[LDA] hcp Ag (P63/mmc), +2.4% biaxial strain in the (10-10) plane (remark: without LO-TO splitting): highest Γ-point phonon frequency = 169 cm-1
[GGA-PBE] ScGaAl2N4 (P4mm), uniaxial strain ∥ [100]: -3%, transverse dimensions constant (remark: without LO-TO splitting): highest Γ-point phonon frequency = 740 cm-1
[GGA-PBEsol] In4SeS3 (Pm) (remark: without LO-TO splitting): highest Γ-point phonon frequency = 308 cm-1
[r²SCAN] AlGa3N4 (P3m1), -1.5% uniaxial strain along [11-20] (remark: without LO-TO splitting): highest Γ-point phonon frequency = 784 cm-1
[LDA] AlYO3 (P3m1) (remark: without LO-TO splitting): highest Γ-point phonon frequency = 733 cm-1
[GGA-PBEsol] GaAlN2 (P3m1), +3% biaxial strain in the (0001) plane (remark: without LO-TO splitting): highest Γ-point phonon frequency = 677 cm-1
[MACE-MPA-0 (machine-learned potential)] Pb3ZrNb2O9 (Pm) (remark: without LO-TO splitting): highest Γ-point phonon frequency = 670 cm-1
[PET-MAD-S 1.6 (machine-learned potential)] Al2SeS, ultrathin sheet (remark: without LO-TO splitting): highest Γ-point phonon frequency = 456 cm-1
[MACE-MPA-0 (machine-learned potential)] PbGeSi10 (Cm) (remark: without LO-TO splitting): highest Γ-point phonon frequency = 440 cm-1
[GGA-PBEsol] rutile WO2 (P42/mnm) (remark: without LO-TO splitting): highest Γ-point phonon frequency = 749 cm-1
[SevenNet-l3i5 (machine-learned potential)] RhCo (P-6m2), ε_biax = +1.2% in the (10-10) plane (remark: without LO-TO splitting): highest Γ-point phonon frequency = 302 cm-1
[GGA-PBEsol] cubic NaTaO3 (remark: without LO-TO splitting): highest Γ-point phonon frequency = 588 cm-1
[PET-OMAD-S (machine-learned potential)] In3BP2As2 (R3m) (remark: without LO-TO splitting): highest Γ-point phonon frequency = 690 cm-1
[MACE-MPA-0 (machine-learned potential)] Zn6Cu2CO (P4/mmm) (remark: without LO-TO splitting): highest Γ-point phonon frequency = 560 cm-1
[EAM (force field)] Ag2CoAl (P4/mmm), pressure: 4 GPa (remark: without LO-TO splitting): highest Γ-point phonon frequency = 301 cm-1
[GGA-PBEsol] HfNbC2 (P4/mmm) (remark: without LO-TO splitting): highest Γ-point phonon frequency = 629 cm-1
[GGA-PBE] Al2O3 (R3m), +2.4% uniaxial strain along [0001] (remark: without LO-TO splitting): highest Γ-point phonon frequency = 837 cm-1 [experiment: unstrained Al2O3 (corundum, R-3c): highest zone-centre phonon 751 cm⁻¹ (ceramic, Raman backscattering)]
[PET-OMat-S (machine-learned potential)] RuNiSi4 (R-3m) (remark: without LO-TO splitting): highest Γ-point phonon frequency = 344 cm-1
[GGA-PBEsol] Pb2SbNbO6 (Amm2) (remark: without LO-TO splitting): highest Γ-point phonon frequency = 727 cm-1
[MACE-MPA-0 (machine-learned potential)] CrGaF5 (Immm) (remark: without LO-TO splitting): highest Γ-point phonon frequency = 569 cm-1
[LDA] Li4ClI3 (P3m1) (remark: without LO-TO splitting): highest Γ-point phonon frequency = 383 cm-1
[r²SCAN] B2 ZrRu (Pm-3m) (remark: without LO-TO splitting): highest Γ-point phonon frequency = 189 cm-1
[PET-OMAD-S (machine-learned potential)] KTi2CP (P4mm) (remark: without LO-TO splitting): highest Γ-point phonon frequency = 568 cm-1
[GFN1-xTB (tight binding)] Ga5P3As2 (Imm2) (remark: without LO-TO splitting): highest Γ-point phonon frequency = 336 cm-1